## K$_2$Pb$_2$Si$_2$O$_7$ (space group P$\bar{3}$, trigonal)
MACE-MPA-0 (machine-learned potential) results
E$_f$: -2.27 eV/atom

## quartz-type GeO$_2$
SevenNet-0+D3(BJ) (machine-learned potential) results
E$_f$: -1.70 eV/atom
measured: formation enthalpy = -132.58 kcal/mol (hexagonal, 298 K, fluorine bomb calorimetry)

## ferroelectric LiNbO$_3$ (space group R3c, rhombohedral)
DFT (PBE) results
remark: doubtful: it includes the strain energy of another functional's geometry
E$_f$: -2.58 eV/atom
measured: formation enthalpy = -1365.2 kJ/mol (hexagonal, 298 K)

## ScAl3N4 (space group Pm-3m)
DFT (PBEsol) results
E$_f$: -1.39 eV/atom

## ZrTaMo2Si8 (space group C222)
PET-OMAD-S (machine-learned potential) results
E$_f$: -0.54 eV/atom

## Ga$_2$AlAs$_2$Sb (space group P3m1, trigonal)
DFT (PBE) results
E$_f$: -0.30 eV/atom

## FeScInS4 (space group Imma)
MS2 results
remark: doubtful: it includes the strain energy of another functional's geometry
E$_f$: -1.02 eV/atom

## In$_5$GaTe$_2$Se$_4$, 2D form
DFT (PBE) results
remark: doubtful: it includes the strain energy of another functional's geometry
E$_f$: -0.45 eV/atom

## W$_3$S$_4$Se$_2$ (space group Cm, monoclinic), 2D form, 1 layer
DFT (LDA) results
remark: doubtful: it includes the strain energy of another functional's geometry
E$_f$: -0.83 eV/atom

## Rb$_2$LiInCl$_6$ (space group R$\bar{3}$m, rhombohedral)
DFT (r2SCAN) results
E$_f$: -1.91 eV/atom

## α-Pt$_2$Si
revPBE results
E$_f$: -0.64 eV/atom
measured: formation enthalpy = -213 kJ/mol (298 K)

## BiSb$_3$Te$_6$ (space group Pm, monoclinic), 2D form, 1 layer
r2SCAN+D4 results
remark: doubtful: it includes the strain energy of another functional's geometry
E$_f$: -0.12 eV/atom

## Ga$_3$P$_2$Sb (space group P3m1, trigonal)
PET-MAD-S 1.6 (machine-learned potential) results
E$_f$: -0.35 eV/atom

## CuAsN$_2$ (space group I$\bar{4}$2d, tetragonal)
DFT (PBE) results
remark: doubtful: it includes the strain energy of another functional's geometry
E$_f$: 0.59 eV/atom

## WMoS$_2$Se$_2$ (space group Pm, monoclinic)
r2SCAN+D3(BJ) results
E$_f$: -0.85 eV/atom

## In5Ga2N7 (space group R3m)
PET-MAD-S 1.6+D3(BJ) (machine-learned potential) results
E$_f$: -0.25 eV/atom

## ZrTi$_2$SnTe$_8$ (space group P2/m, monoclinic), 2D form, 1 layer
DFT (r2SCAN) results
remark: doubtful: it includes the strain energy of another functional's geometry
E$_f$: -0.64 eV/atom

## Ba2ZnTeO6 (space group Fm-3m)
revTPSS results
E$_f$: -2.04 eV/atom

## Pt$_3$SeS$_5$ (space group R3, rhombohedral), 2D form, 1 layer
DFT (LDA) results
remark: doubtful: it includes the strain energy of another functional's geometry
E$_f$: -0.44 eV/atom

## Cs$_3$KTa$_2$Cl$_{12}$ (space group P$\bar{4}$m2, tetragonal)
DFT (PBE) results
E$_f$: -1.67 eV/atom

## corundum-type In$_2$O$_3$ (space group R$\bar{3}$c, rhombohedral)
PBEsol+D3(BJ) results
remark: doubtful: it includes the strain energy of another functional's geometry
E$_f$: -1.71 eV/atom
measured: formation enthalpy = -925.92 kJ/mol (α, 298 K)

## Hf2TiC3 (space group Cmmm)
PET-OMat-S (machine-learned potential) results
E$_f$: -0.91 eV/atom

## HfWN2 (space group P-6m2)
DFT (PBE) results
E$_f$: -0.89 eV/atom

## anti-rutile Ti$_2$N
DFT (PBE) results
remark: doubtful: it includes the strain energy of another functional's geometry
E$_f$: -1.36 eV/atom
measured: formation enthalpy = -397.4 kJ/mol (handbook value quoted as experimental)